Simulation summary

Calculations on Ge1 O8 Si3 (space group P2/m) with GGA-PBE yield a volume of 8.5 Å^3/atom.
With DFT-LDA, we obtain for NiAs-type SnCu (space group P63/mmc) (-3% strain applied along the [0001] axis) a volume of 17.5 Å^3/atom. In experiments on unstrained SnCu (P63/mmc), the volume is 19.33 Å³/atom (diffraction).
Calculations on the Y-Mn-Ga compound Y8MnGa3 (space group P63mc) with GGA-PBE yield a volume of 25.6 Å^3/atom.
Calculations on LiBiS2 (lithium bismuth sulfide) (space group P4/mmm) (+2.25% equibiaxial strain in (001)) with GGA-PBE yield a volume of 22.7 Å^3/atom.
Calculations on moschelite (HgI) (space group I4/mmm) with MACE-MPA-0+D3(BJ) (machine-learned potential) yield a volume of 36.3 Å^3/atom. When HgI (I4/mmm) is measured, the volume is 35.39 Å³/atom (diffraction).
Calculations on tetragonal BaO2 (space group I4/mmm) (-0.8% equibiaxial strain in (100)) with GGA-PBE yield a volume of 17.5 Å^3/atom. In the lab, unstrained BaO2 (I4/mmm) shows a volume of 16.52 Å³/atom (diffraction).
Calculations on InNaO (indium sodium oxide) (space group P4/mmm) with GGA-PBE yield a volume of 17.7 Å^3/atom.
Calculations on LaYAlGaO6 (space group R3) (-3% biaxial strain in the (0001) plane) with GGA-PBE yield a volume of 10.9 Å^3/atom.
Calculations on the Mn-Fe-Ni compound MnFeNi2 (space group Pmmm) (+1% equibiaxial strain in (100)) with MEAM (force field) yield a volume of 11.7 Å^3/atom.
Calculations on Ba2YTaF12 (barium yttrium tantalum fluoride) (space group C222) (+1% strain applied along the [010] axis) with GGA-PBEsol yield a volume of 15.3 Å^3/atom.
With GGA-PBE, we obtain for Al1 S1 Se1 Tl1 (space group P4/mmm) a volume of 23.2 Å^3/atom.
Calculations on HfSnSe4 (space group Cm) with GGA-PBEsol yield a volume of 29.0 Å^3/atom.
Calculations on Co2C (cobalt carbide) (space group Pnnm) (+3.6% equibiaxial strain in (001)) with PET-OMAD-S (machine-learned potential) yield a volume of 9.1 Å^3/atom. Measurements on unstrained Co2C (Pnnm) find a volume of 9.38 Å³/atom (diffraction).
With PET-OMat-S (machine-learned potential), we obtain for Al1 As2 In3 N2 (space group Pm) a volume of 19.7 Å^3/atom.
Calculations on the Y-Ga compound YGa2 (space group P6/mmm) with BLYP yield a volume of 22.2 Å^3/atom. Experimentally, it has a volume of 21.05 Å³/atom (diffraction).
With GGA-PBE, we obtain for La2Au2SnAs (lanthanum gold tin arsenide) (space group P-6m2) (-1% equibiaxial strain in (0001)) a volume of 25.5 Å^3/atom.
Calculations on B2 PdMn (space group Pm-3m) (+1.5% biaxial strain in the (110) plane) with DFT-LDA yield a volume of 13.8 Å^3/atom. Measurements on unstrained PdMn (Pm-3m) find a volume of 15.63 Å³/atom (diffraction).
Calculations on Ba2Zr2Se3Te3 (space group P-6m2) with GGA-PBE yield a volume of 32.3 Å^3/atom.
With optB88-vdW, we obtain for Mg4 S1 Te3 (space group P-4m2) (+1.5% equibiaxial strain in (001)) a volume of 31.4 Å^3/atom.
Calculations on InAgO (indium silver oxide) (space group Cmme) with GGA-PBEsol yield a volume of 18.3 Å^3/atom.
With GGA-PBEsol, we obtain for As2 Mn3 P2 W1 (space group Pm) a volume of 13.4 Å^3/atom.
Calculations on Ta4VC5 (tantalum vanadium carbide) (space group R-3m) with PET-OMat-S (machine-learned potential) yield a volume of 10.8 Å^3/atom.
Calculations on TaNb3P4 (tantalum niobium phosphide) (space group C2) (-1.5% equibiaxial strain in (001)) with PET-OMat-S (machine-learned potential) yield a volume of 15.7 Å^3/atom.
With r²SCAN, we obtain for Ge3 Si1 Sn4 (space group P3m1) (+1.5% equibiaxial strain in (0001)) a volume of 29.1 Å^3/atom.